Simulation summary

DD-r2SCANH predicts that ZnIn2SSe3 (space group P1, triclinic) has a theoretical bandgap of 2.45 eV.
vdW-DF-cx predicts that MgGeP2 (space group Pna21, orthorhombic) has a theoretical bandgap of 1.35 eV. In experiments on MgGeP2 (sphalerite, F-43m), the band gap is 2.0 eV.
HSE predicts that PdAl2 (space group P-62m, hexagonal) has a theoretical bandgap of 0.00 eV.
DD-RSH-CAM gives scheelite-type SrMoO4 (space group I41/a) a theoretical bandgap of 7.03 eV.
PBEsol0 gives HgGa2Se2 (space group R-3m, rhombohedral) a theoretical bandgap of 2.58 eV.
GW (G₀W₀@PBEsol) predicts that wurtzite GaN (space group P63mc) (-1.2% uniaxial strain along [11-20]) has a theoretical bandgap of 3.10 eV. Experiment gives unstrained GaN (P63mc) a band gap of 3.3 eV (298 K).
DSH predicts that rock salt PbTe (under uniaxial strain of +2.25% in the [110] direction, other dimensions fixed) has a theoretical bandgap of 0.93 eV. Experiment gives unstrained PbTe (Fm-3m) a band gap of 0.32 eV (298 K).
PBEsol0 predicts that NaRhTe2 (space group R-3m) has a theoretical bandgap of 1.26 eV.
HSE predicts that Ni2CuAl (space group I4/mmm) (+0.5% biaxial strain in the (001) plane) has a theoretical bandgap of 0.00 eV.
HISS predicts that MgPb2SnS4 (space group P2/m, monoclinic) (uniaxially strained by +2.4% along [100]) has a theoretical bandgap of 0.18 eV.
SCAN+rVV10 gives FrAt (space group Pm-3m) a theoretical bandgap of 3.20 eV.
AM05 gives Ti6Ru2ZnCd3 (space group I4mm, tetragonal) a theoretical bandgap of 0.00 eV.
r²SCAN gives Ti4NbS5Se5 (space group P3m1, trigonal) a theoretical bandgap of 0.00 eV.
DFT-LDA predicts that AgGa2Ge (space group P4/mmm, tetragonal) (at the lattice parameters of MgGa2Ge) has a theoretical bandgap of 0.00 eV.
DD-r2SCANH gives AsSeBr (space group R3m, rhombohedral) a theoretical bandgap of 1.52 eV.
HSE predicts that SrPd (space group R-3m, rhombohedral) (at the lattice parameters of SrCu) has a theoretical bandgap of 0.00 eV.
HSE06+D3 gives ZrS2 (space group P63mc, hexagonal) (ε_biax = -4.5% in the (0001) plane, all other strains zero) a theoretical bandgap of 1.28 eV. Experiment gives unstrained ZrS2 (1T, P-3m1) a band gap of 1.7 eV.
PBEsol+DMFT gives HfZr2VN4 (space group P2/m, monoclinic) (at the lattice parameters of HfZr2TaN4) a theoretical bandgap of 0.00 eV.
HSE gives HfZrCS (space group P-6m2, hexagonal) a theoretical bandgap of 0.00 eV.
HSE predicts that ReIn (space group P6/mmm, hexagonal) (at the lattice parameters of MnIn) has a theoretical bandgap of 0.00 eV.
HSE predicts that RbMg3ZnPAs2 (space group Pmm2, orthorhombic) (at the lattice parameters of CsMg3ZnPAs2) has a theoretical bandgap of 1.80 eV.
HSE gives HfNbMo2N4 (space group P2/m, monoclinic) a theoretical bandgap of 0.00 eV.
HSE12 gives Ca2ScO3 (space group Immm) a theoretical bandgap of 0.00 eV.
HSE06@PBE gives SrCaNBr (space group P2/m) a theoretical bandgap of 3.24 eV.
M06-2X predicts that hexagonal LiIO3 (-0.8% (0001) biaxial strain) has a theoretical bandgap of 8.33 eV. Measurements on unstrained LiIO3 (P63) find an optical gap of 4.0 eV (single crystal, approximate one-photon absorption edge).
evGW0@r2SCAN gives Cu2MgSiSe2Te2 (space group C2, monoclinic) a theoretical bandgap of 1.53 eV.
BLYP+SOC predicts that Fr2BaCl4 (space group I4/mmm, tetragonal) (at the lattice parameters of Fr2PbCl4) has a theoretical bandgap of 4.37 eV.
DFT-LDA predicts that TiAlSi (space group P3212, trigonal) has a theoretical bandgap of 0.00 eV.
HSE gives Hf2Ge (space group I4/mcm) (-3% biaxial strain in the (001) plane) a theoretical bandgap of 0.00 eV. Experiment gives unstrained Hf2Ge (I4/mcm) a band gap of 0 eV (metallic, no gap).
HSEsol predicts that SrZn2AgGa (space group I4mm, tetragonal) (at the lattice parameters of SrZn2InGa) has a theoretical bandgap of 0.00 eV.
HISS gives Ge13C (space group I-4m2) (-2% biaxial strain in the (001) plane) (remark: doubtful) a theoretical bandgap of 0.31 eV.
SCAN predicts that BaAsPN4 (space group Cc, monoclinic) has a theoretical bandgap of 2.72 eV.